DFT results

We ran r²SCAN on MnZnCdTe3 (space group Imm2, No. 44) and found that its V/N is 32 Å³ per atom. When AuPrSb2 (space group P4/nmm, No. 129) is calculated with r2SCAN+rVV10, the V/N is 26 Å³ per atom. When Al2O3 (space group Pbcn, No. 60) is calculated with HSE06, the computed E_gap is 7.6 eV. In experiments on Al2O3 (R-3c), the band gap is 8.8 eV. When Sn10Nb2Cs5 (space group Amm2, No. 38) is calculated with r²SCAN, the heat of formation is -0.2 eV per atom. We ran r²SCAN on W3UN6 (space group P6_3/mcm, No. 193) and found that its compression modulus is 250 GPa. We ran r²SCAN on ZnIr4Gd (space group P-6m2, No. 187) and found that its compression modulus is 223 GPa. When LuBi2O4Cl (space group P4/mmm) is calculated with HSE06, the computed smallest valence-to-conduction band separation at the same k-point is 2.72 eV. When BaHfWO6 (space group P312) is calculated with PBE0, the computed E_gap is 5.7 eV. We ran r2SCAN fit to orders on PdPtF6 (space group R-3) (transition: Curie) and found that its θ_CW (fit to energies of magnetic configurations) is 60 K, its spin-wave bandwidth from exchange constants fitted to magnetic orderings is 25 meV and its spin-wave stiffness D from energy mapping is 111 meV Å². Experiment gives it a Curie-Weiss temperature of 22 K (LiSbF6 type). We ran HSE06 on Bi3LiO6 (space group R3, No. 146) and found that its computed E_gap is 1.7 eV. When Ir2La2Rb3O12 (space group P-4m2, No. 115) is calculated with r²SCAN, the density is 5.92 g/cc, the atomisation energy per atom is 4.78 eV per atom and the electronic DOS g(E_F) is 0.57 per eV per atom. When SmNdO3 (space group Cm, No. 8) is calculated with HSE06 (remark: 4f levels left out), the computed E_gap is 5.1 eV. When Rb3CrO8 (space group I-42m, No. 121) is calculated with r²SCAN (remark: the magnetic order is undecided), the maximum on-site magnetic moment is 1.06 μ_B, the saturation magnetic polarisation J_s is 0.06 T and the magnetic energy difference ΔE = E_other − E_FM (lowest-energy other order) is 0.0 meV per magnetic atom. When Ta2HfNiO8 (space group P2, No. 3) is calculated with PBE, the net magnetic moment μ is 0.0 Bohr magnetons per atom. We ran rev-vdW-DF2 on GeI3 (space group R-3, No. 148) and found that its net magnetic moment μ is 0.0 Bohr magnetons per atom. We ran r2SCAN+D4 on IrSeBr (space group P-3, No. 147) and found that its net magnetic moment μ is 0.0 Bohr magnetons per atom. When 2H delafossite InCuO2 is calculated with HSE06, the V/N is 14 Å³ per atom. In the lab, InCuO2 (R-3m) shows a volume of 13.60 Å³/atom (diffraction). When SnTl2S3 (space group Cmc2_1, No. 36) is calculated with r²SCAN, the computed E_gap is 1.8 eV. When SnTl2S3 (monoclinic, C2/m) is measured, the band gap is 1.44 eV. When WTa2O8 (space group Pmma, No. 51) is calculated with r2SCANh, the V/N is 13 Å³ per atom. We ran HSE06 on MgPb2F6 (space group Aea2, No. 41) and found that its computed smallest valence-to-conduction band separation at the same k-point is 6.23 eV, its density is 7.09 g/cc and its decomposition energy (negative if stable) is 15 meV atom⁻¹. We ran r2SCAN+rVV10 on PbBaF6 (space group R-3m, No. 166) and found that its heat of formation is -3.0 eV per atom. When Cu2CsF5 (space group C2/c, No. 15) is calculated with r²SCAN, the heat of formation is -2.2 eV per atom. We ran r²SCAN on SnZn3Ir2 (space group Cmcm, No. 63) and found that its V/N is 18 Å³ per atom. When cubic ZnS (start: r²SCAN) is calculated with G0W0 from r2SCAN, the G0W0-corrected r2SCAN minimum direct band gap is 3.75 eV and the energy difference between the lowest direct and fundamental quasiparticle gaps (G₀W₀, r²SCAN starting point) is 0.00 eV. As measured, it has a band gap of 3.66 eV (β). When PrKSiSe4 (space group P2_1, No. 4) is calculated with r²SCAN, the heat of formation is -1.5 eV per atom. When IrNi2Re2 (space group P2_1/m, No. 11) is calculated with r²SCAN, the net magnetic moment μ is 0.0 Bohr magnetons per atom. When Nb5B2P (space group I4/mcm) is calculated with r²SCAN, the V/N is 14 Å³ per atom. We ran the learned potential PET-OMATPES, at its own relaxed structure and not DFT's on FeCrO4 (space group Cmcm) and found that its volume after relaxation with a machine learning potential is 11.80 Å³ per atom, its formation energy from a machine learning potential at its own optimized geometries is -1.741 eV per atom and its energy relative to competing phases from a machine-learning potential at its own optimized geometries is 6 meV atom⁻¹. We ran r2SCAN+rVV10 on K2Ti5O8N2 (space group Cm) and found that its V/N is 12 Å³ per atom. We ran r²SCAN on Ti2PbF10 (space group P-1, No. 2) and found that its heat of formation is -3.4 eV per atom. When Ag2NaKO4 (space group Pmmn, No. 59) is calculated with r²SCAN, the heat of formation is -0.8 eV per atom. We ran HSE06 on Hf2YbBaO6 (space group Pmc2_1, No. 26) and found that its computed smallest valence-to-conduction band separation at the same k-point is 2.38 eV, its density is 9.16 g/cc and its decomposition energy (negative if stable) is 35 meV atom⁻¹.